Simulation summary

## orthorhombic GaAgHf (#38)
r2SCAN results
near-Fermi-level density of states (DOS, window half-width ≈ 0.4 eV): 0.489 states/eV per atom
directionally averaged bare plasma frequency: 4.468 eV
direction-averaged ρλ: 13.97 10⁻¹⁶ Ω m²

## cubic Al2La6O (#225)
TM results
formation enthalpy: -0.8 eV atom⁻¹

## CsClF6 (R-3m), -2% uniaxial strain along [11-20]
PBEsol results
remark: without LO-TO splitting
maximum zone-center phonon frequency (no LO-TO splitting): 606 cm⁻¹

## trigonal V2Zr4C3 (#157)
SevenNet-l3i5 (machine-learned potential) results
softest optical mode frequency at q = 0 (negative if unstable): 148.0 cm⁻¹

## AlB2-type vanadium diboride
PET-OMAD-S (machine-learned potential) results
mean atomic volume: 8 Å³/atom
observed: volume = 7.82 Å³/atom (diffraction)

## L12 GaNi3
LDA results
computed bandgap energy: 0.0 eV
observed: band gap = 0 eV (Cu3Au type, a metal, no gap)

## rhombohedral ordered Cd0.2Zn0.8S (#160)
r2SCAN results
harmonic mean of the directional hole effective masses: 0.560 m_e

## monoclinic Mo3TaW2 (#10)
r2SCAN results
formation enthalpy: -0.1 eV atom⁻¹